DFT results

crystal & symmetry & case & observed & theory & remark & formation enthalpy [eV per atom] \\
\hline
rhombohedral B4C & R-3m & - & formation enthalpy = -71.58 kJ/mol, or -0.1484 eV/atom (298 K) & HSE06 hybrid DFT & - & 0.0 \\
tetragonal TlSe & I4/mcm & - & formation enthalpy = -14.57 kcal/mol (298 K) & PET-MAD (a learned potential that was trained on r2SCAN), at its own relaxed structure and not DFT's & - & -0.4 \\
rutile-type MnF2 & - & - & formation enthalpy = -793 kJ/mol & MS2 & - & -2.4 \\
PrB6 & Pm-3m & - & - & r2SCAN-L & - & -0.5 \\
LuFe2O4 & R-3m & - & - & BEEF-vdW & - & -2.1 \\
MgS & F-43m & - & MgS (rock-salt, Fm-3m): formation enthalpy = -351 kJ/mol (298 K) & revPBE+D3 & - & -1.5 \\
β-YF3 & - & structure relaxed at the r²SCAN level & formation enthalpy = -1718.4 kJ/mol, or -4.4525 eV/atom (298 K) & RPA & - & -4.4 \\
K2AgVS4 & Fddd & - & - & DFT (PBEsol) & - & -1.0 \\
η-AuSn4 & Ccce & - & AuSn4 (phase not stated): formation enthalpy = -0.0802 eV/atom (298.15 K) & MACE-MPA-0 (a learned potential that was trained on PBE), at its own relaxed structure and not DFT's & - & -0.1 \\
fluorite CdF2 & - & - & formation enthalpy = -700 kJ/mol (298 K, thermochemical tables) & vdW-DF2 & - & -2.4 \\
orthorhombic CuGeO3 & Pmma & - & - & RPBE & it relaxed far from the starting structure & -1.1 \\
CsLaP4O12 & P21 & - & - & DFT-LDA & - & -2.8 \\